Computed values

When intermetallic FeGa3 (space group P42/mnm) is calculated with HSEsol, the energy of formation is 0.0 eV per atom. When it is measured, the formation enthalpy is -99.2 kJ/mol (powder, 298 K, direct synthesis calorimetry). We ran PBEsol on InAlP2 (space group I-42d) and found that its energy of formation is -0.4 eV per atom. When the samarium bismuth tungsten oxide SmBiW2O9 (space group Pnma) is calculated with r2SCANh, the energy of formation is -2.5 eV per atom. When α-MgH2 (space group P42/mnm) is calculated with LDA, the energy of formation is -0.3 eV per atom. In experiments on it, the formation enthalpy is -75.3 kJ/mol (rutile). We ran AM05 on LaTe3 (space group Cmcm) and found that its energy of formation is -1.1 eV per atom. We ran r2SCAN on chalcopyrite ZnSnAs2 (space group I-42d) and found that its energy of formation is -0.3 eV per atom. When it is measured, the formation enthalpy is -58.6 kJ/mol. We ran vdW-DF3-opt2 on orthorhombic InLaO3 (space group Pnma) and found that its energy of formation is -2.7 eV per atom. We ran vdW-DF2 on GdFe3B4O12 (space group R32) and found that its energy of formation is -2.4 eV per atom. When alpha-GeSe is calculated with r2SCAN+D3 (remark: D3 may have made this false), the energy of formation is -0.2 eV per atom. In experiments on it, the formation enthalpy is -50.3 kJ/mol (298.15 K, fluorine combustion calorimetry). We ran PBE+D3 on ferberite (WFeO4) (space group P2/c) (remark: D3 may have made this false) and found that its energy of formation is -1.8 eV per atom. Experiment gives it a formation enthalpy of -1155 kJ/mol (298 K). When D022 NbAl3 (space group I4/mmm) is calculated with AM05, the energy of formation is -0.4 eV per atom. We ran r2SCAN on AgTaO3 (space group R3c) and found that its energy of formation is -2.2 eV per atom. When YAl2 (space group Fd-3m) is calculated with vdW-DF2, the energy of formation is -0.5 eV per atom. When YAl2 (Fd-3m) is measured, the formation enthalpy is -0.5542 eV/atom (Calvet calorimetry). We ran r2SCAN on B20 RuGe (space group P213) and found that its energy of formation is -0.3 eV per atom. We ran PBE0 on MgTe2O5 (space group Pbcn) and found that its energy of formation is -1.5 eV per atom. When the cobalt boride Co2B (space group I4/mcm) is calculated with r2SCAN+D4, the energy of formation is -0.2 eV per atom. We ran MACE-MPA-0 (a learned potential that was trained on PBE), at its own relaxed structure and not DFT's on C15 TaCo2 (space group Fd-3m) and found that its energy of formation is -0.2 eV per atom. We ran PBEsol on the calcium nitride Ca2N (space group R-3m) and found that its energy of formation is -0.8 eV per atom. We ran vdW-DF-cx on the rubidium lead bromide RbPb2Br5 (space group I4/mcm) and found that its energy of formation is -1.2 eV per atom. When tetragonal KBH4 is calculated with rev-vdW-DF2, the energy of formation is -0.4 eV per atom. As measured, KBH4 (Fm-3m) has a formation enthalpy of -227.4 kJ/mol, or -0.3928 eV/atom (298 K). We ran LAK on intermetallic Mg2Cu (space group Fddd) and found that its energy of formation is -0.1 eV per atom. Measurements on it find a formation enthalpy of -26.4 kJ/mol (powder, solution calorimetry in liquid tin). When the gadolinium scandium sulfide GdScS3 (space group Pnma) is calculated with r2SCAN+D4, the energy of formation is -2.3 eV per atom. When SrLiBO3 (space group P21/c) is calculated with r2SCAN0, the energy of formation is -2.9 eV per atom. When 3R-ZrCl2 (space group R3m) is calculated with vdW-DF2, the energy of formation is -1.9 eV per atom. Experiment gives ZrCl2 (phase not stated) a formation enthalpy of -120 kcal/mol (single crystal, 298.15 K). When Ag7AsS6 (space group P213) is calculated with r2SCAN, the energy of formation is -0.2 eV per atom. Measurements on it find a formation enthalpy of -201 kJ/mol (by electromotive force measurements). When InPS4 (space group I-4) is calculated with r2SCAN+rVV10, the energy of formation is -0.5 eV per atom. We ran RPBE on the sodium aluminum oxide NaAl11O17 (space group P63/mmc) and found that its energy of formation is -2.8 eV per atom. When α-quartz GeO2 is calculated with LAK, the energy of formation is -1.8 eV per atom. Experimentally, it has a formation enthalpy of -550 kJ/mol (298 K, thermochemical tables). When Mo2BC (space group Cmcm) is calculated with BLYP, the energy of formation is -0.1 eV per atom. When B1 LiH is calculated with r2SCAN+D3, the energy of formation is -0.5 eV per atom. Experimentally, it has a formation enthalpy of -21.61 kcal/mol (rock-salt, 298 K). When the rubidium copper titanium sulfide Rb2Cu2TiS4 (space group P42/mcm) is calculated with r2SCAN+rVV10, the energy of formation is -1.2 eV per atom. We ran r2SCAN, corrected for spin-orbit coupling on the bismuth manganese telluride Bi2MnTe4 (space group R-3m) and found that its energy of formation is -0.3 eV per atom.